{"compound": "InBr2", "space_group": "Pnna", "method": "MS1", "computed minimum direct band gap [eV]": 2.973}
{"compound": "ordered Ge0.75Si0.25", "space_group": "#122", "method": "HISS", "computed minimum direct band gap [eV]": 1.474}
{"compound": "potassium bismuth sulfide", "space_group": "#164", "system": "(10-10) face, 10.5 Å thin film", "method": "hybrid DFT (HSE06)", "computed minimum direct band gap [eV]": 2.528, "experimental value": "bulk KBiS2 (alloy, Fm-3m): band gap = 1.23 eV (diffuse reflectance)"}
{"compound": "Li9BiSb2", "space_group": "#71", "system": "(001) face, 20.8 Å thin film", "method": "hybrid DFT (HSE06)", "computed minimum direct band gap [eV]": 1.199}
{"compound": "cesium hexafluoroaurate", "space_group": "#148", "system": "(11-20) face, 11.9 Å thin film", "method": "HISS", "computed minimum direct band gap [eV]": 5.481}
{"compound": "LuPO4", "space_group": "I41/a", "system": "(001) surface, 8.2 Å film", "method": "r²SCAN+rVV10", "computed minimum direct band gap [eV]": 5.624, "experimental value": "bulk LuPO4 (I41/amd): optical gap = 8.6 eV (host exciton creation energy)"}
{"compound": "Ga5NP3As", "space_group": "#160", "system": "(11-20) face, 7.5 Å thin film", "method": "r²SCAN+D3(BJ)", "computed minimum direct band gap [eV]": 1.531}
{"compound": "LuInI6", "space_group": "#5", "method": "PBEsol+D3", "computed minimum direct band gap [eV]": 1.472}